{"compound": "PbS", "space_group": "P21/m", "system": "under an applied pressure of 1.5 GPa", "lab value": "PbS (Fm-3m) at ambient pressure: highest zone-centre phonon 65.04 cm⁻¹ (300 K, zone-centre TO phonon)", "method": "DFT (r2SCAN)", "remark": "without LO-TO splitting", "highest zone-center phonon [cm-1]": 267}
{"compound": "ScGaAl2N4", "space_group": "Cm", "method": "SevenNet-l3i5+D3(BJ) (machine-learned potential)", "remark": "without LO-TO splitting", "highest zone-center phonon [cm-1]": 729}